Computed values

Formula  Symmetry  Case  experiment  Functional  Heat of formation [eV/atom]
LiFe6Ge4  #166  -  -  DFT-r2SCAN  -0.11
CoI6  #86  -  -  r2SCAN+U  -0.12
CsIr2GeSb  #107  -  -  DFT-r2SCAN  -0.40
Cu2B2S3  #157  -  -  DFT-PBE  -0.26
ordered Rb0.2Li0.8F  #82  -  -  r2SCAN0  -3.09
Ca2LaPb  #123  -  -  DFT-r2SCAN  -0.42
Rb2FeAuF6  I4/m  -  -  r2SCAN+U  -2.39
TlInSe2  I-4m2  no spin  -  r2SCAN+rVV10  -0.63
BiIrS3  #148  -  -  rev-vdW-DF2  -0.34
K8I7  Fm-3m  -  -  r2SCAN+rVV10  -1.55
LiCaP  #129  -  -  LAK  -1.13
La2MoO6  #68  -  -  r2SCAN+rVV10  -3.22
NaAgMnTe2  #43  -  -  r2SCANh  -0.67
NiPtSi2S2  #4  -  -  DFT-r2SCAN  -0.62
TiRuP  Pnma  -  -  r2SCAN+rVV10  -1.12
orthorhombic dicalcium silicide  -  -  formation enthalpy -168 kJ/mol (powder, 298 K, Knudsen effusion mass spectrometry and microbalance)  r2SCAN+rVV10  -0.56
CeOs3B2  P6/mmm  -  -  DFT-r2SCAN  -0.40
lanthanum vanadite (LaVO3)  #140  -  -  r2SCAN+U  -3.26
CsKMg2Bi2  P4/nmm  -  -  HSEsol  -0.60
Zr2TcAl3  P63/mmc  -  -  DFT-r2SCAN  -0.61
Na2AgTaTe4  #111  -  -  r2SCAN+rVV10  -0.51
OsAlGe  #99  -  -  DFT-r2SCAN  -0.21
LuHfS2  #194  -  -  DFT-PBE  -1.60
CaSn(BO3)2  #176  -  -  DFT-r2SCAN  -2.62